First-principles data

[hybrid DFT (HSE06)] HfRhNiZn (100) [I-4m2], thickness t = 10.1 Å: vacuum work function = 4.22 eV
[MS2] wurtzite-derived MgGeN2, Si replacing N (Si_N) (site 2 of 2), 1/16 substitution (remark: doubtful: it includes the strain energy of another functional's geometry): substitution energy = 4.82 eV
[DFT (PBEsol)] WMo2Si6 [Fmmm]: density of states N(E) averaged over approximately EF ± 0.2 eV = 0.079 states/eV per atom
[hybrid DFT (HSE06)] NiCu4Al5 [P4/mmm], (110) surface, 8.3 Å film: vacuum work function = 4.64 eV
[DFT (PBEsol)] Fe5Sb4 [I4/m]: lattice constant a = 9.237 Å, lattice constant c = 3.605 Å, density = 8.274 g/cm3, mean nearest-neighbour (NN) spacing = 2.499 Å, average distance from Fe to its 9 nearest neighbors = 2.545 Å
[rVV10] Sb6S2Se2Te5 [P-1] (remark: doubtful): density of states N(E) averaged over approximately EF ± 0.4 eV = 0.128 states/eV per atom
[DFT (LDA)] YFe2GeP (100) [I4mm], thickness t = 7.7 Å (remark: doubtful): net magnetic moment μ = 0.03 μ_B/atom
[hybrid DFT (HSE06)] Zr4CoNi (100) [I422], thickness t = 6.3 Å: density of states N(E) averaged over approximately EF ± 0.2 eV = 0.828 states/eV per atom
[PET-OMAD-S (machine-learned potential)] Au2InSn3 [P-6m2], neutral Au vacancy (V_Au) (next to 2 Au and 6 Sn), 36-atom supercell, elemental reference states: energy of formation = 0.63 eV
[DFT (r2SCAN)] Na5GaGe2 [P21/m], neutral Na vacancy (V_Na) (13-fold site), 32 atoms/cell: average nearest-neighbor outward relaxation at the defect site = -0.150 Å, displacement d_max of the most displaced host atom = 1.291 Å
[DFT (r2SCAN)] ZrRu2Si2 (100) [I4/mmm], thickness t = 6.1 Å: mean nearest-neighbour (NN) spacing = 2.448 Å, vertical distance between the film's topmost and bottommost nuclei = 4.218 Å, closest atom–atom distance = 2.291 Å
[DFT (PBEsol)] Cs3AgF4 (100) [Immm], thickness t = 10.1 Å: E_surf = 0.30 J m⁻²
[RS-DDH+SOC] BaCaGeS4 [P21/m]: computed maximum bandgap in the neighbourhood of the Fermi energy = 4.009 eV, computed occupied-unoccupied gap = 4.009 eV
[DFT (r2SCAN)] NaBeP [P-6m2], (11-20) surface, 9.1 Å film: electron affinity (EA) = 3.20 eV
[DFT (PBEsol)] ZrTi2V3C6 [P-1]: density of states N(E) averaged over approximately EF ± 0.4 eV = 0.400 states/eV per atom
[LAK] LaAgAl4Ge2 [R-3m]: density of states N(E) averaged over approximately EF ± 0.4 eV = 0.213 states/eV per atom
[HSEsol] MgSbSe2I (100) [C2/m], thickness t = 19.8 Å (remark: doubtful: it includes the strain energy of another functional's geometry): E_surf = 0.20 J m⁻²
[optB88-vdW] rock-salt AgBr [Fm-3m]: computed maximum bandgap in the neighbourhood of the Fermi energy = 0.644 eV, computed occupied-unoccupied gap = 0.644 eV [expt.: band gap 2.5 eV (powder, UV-vis diffuse reflectance)]
[DFT (r2SCAN)] Zr3NbCo8 [R3m], Ta replacing Zr (Ta_Zr) (next to 12 Co, 1 Nb and 3 Zr), 11.1% Ta doping: lattice constant a = 4.799 Å, lattice constant c = 23.50 Å, mean dopant-site bond length (CN = 16) = 2.824 Å, relative variation of the volume per atom = -0.641 %
[rMS-RPBEl] Ta3Nb5P8 [Cm], neutral P-on-Nb antisite (site 2 of 5), 32-atom cell: density of states N(E) averaged over approximately EF ± 0.4 eV = 0.335 states/eV per atom
[DFT (PBEsol)] Ti2VCN2 [I4/mmm], neutral C vacancy (Vac_C), 30-atom supercell, elemental reference states: energy of formation = 0.01 eV
[DFT (r2SCAN)] In3Ga2Al3P8 [Pm], neutral P-on-Ga antisite (P_Ga) (site 1 of 2), 32-atom supercell, elemental reference states: energy of formation = 2.78 eV
[MS-B86bl] Fe5Pt4 [I4/mmm]: net magnetic moment μ = 1.80 μ_B/atom
[DFT (LDA)] K2Pd3Te4 (001) [Fmmm], thickness t = 20.2 Å (remark: doubtful: it includes the strain energy of another functional's geometry): E_surf = 0.12 J m⁻²